The (11-20) surface plane of zirconium niobium carbide (Zr2Nb2C3) (R-3m) (t_film = 8.0 Å) was studied in HSE06, where its density of states within about 0.2 eV of the Fermi level equals 0.452 states/eV per atom. GaAl4P4As (010) (Cm) (t_film = 5.8 Å) was studied in PBEsol, where its ionization energy equals 5.55 eV. Within PBEsol, Se_{B} in potassium hexaboride (Pm-3m) (1 out of 24) is found to have a substitution energy of -0.14 eV. The (001) surface of RuRh5Al6 (Immm) (6.3 Å film) was studied in MGGAC, where its work function equals 4.76 eV. Within PBEsol, the (0001) surface plane of CrAl3 intermetallic (P6_3/mmc) (t_film = 9.1 Å) is found to have a mean distance to the nearest neighbour of 2.621 Å, a distance between the film's outermost nuclei of 7.027 Å and a shortest distance between two atoms of 2.549 Å. Within r²SCAN+SOC, v_{Ru}[0] in RuPt2CuAl2 intermetallic (P-4m2) (relative to the pure elements, supercell of 24 atoms) (remark: doubtful: it includes the strain energy of another functional's geometry) is found to have a formation energy of 0.29 eV. Within r²SCAN+D4, the (311) surface of Cu2O (Pn-3m) (7.6 Å film) is found to have an electron affinity of 5.19 eV. Experiment gives Cu2O (cuprite, Pn-3m) an electron affinity of 3.1 eV (300 K, approximate). Mn_{Fe} in magnesium ferrite (P2/m) (1 out of 8) was studied in PBEsol, where its lattice constant a equals 5.184 Å, its lattice constant b equals 3.058 Å, its lattice constant c equals 5.204 Å, its mean distance from the doped site to its 4 nearest neighbours equals 1.816 Å and its change in volume per atom equals -0.211 %. Within LDA, a neutral P vacancy (site 4 of 4) in In6P4AsSb (C2) (36-atom cell) (remark: doubtful) is found to have a net spin moment of the cell of 0.079 μB and a largest spin moment on one atom of 0.006 μB. Within r²SCAN, the (110) surface plane of Ba2AuCu intermetallic (Fm-3m) (t_film = 11.0 Å) is found to have a mean distance to the nearest neighbour of 3.226 Å, a distance between the film's outermost nuclei of 8.716 Å and a shortest distance between two atoms of 3.181 Å. Within r²SCAN, the (100) surface plane of nickel bismuth oxide (NiBiO4) (I4_1md) (t_film = 10.0 Å) is found to have an electron affinity of 6.80 eV. Within BLYP, iron cobalt palladium arsenide (FeCoPd2As2) (P-4m2) is found to have a density of states within about 0.4 eV of the Fermi level of 0.775 states/eV per atom, a spin polarisation near the Fermi level of -47.25 % and a largest spin moment on one atom of 1.336 μB. The (010) surface of Au3AgSn2 (Cmcm) (7.6 Å film) was studied in HSE12s, where its theoretical band gap equals 0.00 eV. Au_{Mg} in ordered Mg0.5Cd0.5S (P-4m2) (1 out of 8) was studied in DSH, where its theoretical gap between filled and empty levels equals 1.743 eV, its net spin moment of the cell equals 1 μB and its largest spin moment on one atom equals 0.354 μB. Cl_{S} (site 2 of 8) in zirconium titanium tin sulfide (ZrTi2SnS8) (P3m1) (1 out of 24) was studied in r²SCAN+rVV10 (remark: doubtful), where its net spin moment of the cell equals 0.471 μB and its largest spin moment on one atom equals 0.075 μB. Within PBEsol, barium iridium germanide (BaIr4Ge6) (I-42m) is found to have a formation energy of -0.42 eV per atom. Within PBEsol+DMFT, the (0001) surface plane of palladium nickel antimonide (Pd3NiSb8) (R-3) (t_film = 3.7 Å) is found to have a largest lasting moment of a d shell in the paramagnet of 0.035 μB, a largest instantaneous moment of a d shell of 0.937 μB and a mass enhancement of the quasiparticles of 1.018. Within N12, palladium ditelluride (Pnma) is found to have a density of states within about 0.4 eV of the Fermi level of 0.463 states/eV per atom. Within r²SCAN, Cd2Zn5HgS2Te6 (Amm2) is found to have a formation energy of -0.57 eV per atom. Within HSE06, Pt_{Ag} (next to 2 Ag, 4 Al and 6 Zn) in Ag3Zn4Al2 intermetallic (C2/m) (1 out of 12) (remark: doubtful) is found to have a substitution energy of -2.05 eV. Within PBEsol, Zn_{Cu} (site 1 of 2) in copper bismuth selenide (Cu3BiSe4) (Pmn2_1) (1 out of 12) is found to have a substitution energy of -0.83 eV. Within HSE06, Zn_{Co} in barium cobalt silver nitride (Ba2CoAgN) (P4/mmm) (1 out of 6) is found to have a density of states within about 0.4 eV of the Fermi level of 0.406 states/eV per atom. Ni2CuAl (R-3m) was studied in PBEsol, where its formation energy equals -0.07 eV per atom. Experiment gives Ni2CuAl (alloy, Pm-3m) a formation enthalpy of -155.6 kJ/mol, or -0.4032 eV/atom (high-temperature direct reaction calorimetry). La substituting for Nb in Nb3Au (Pm-3n) (16.7% La) was studied in optB88-vdW, where its density of states within about 0.4 eV of the Fermi level equals 1.002 states/eV per atom.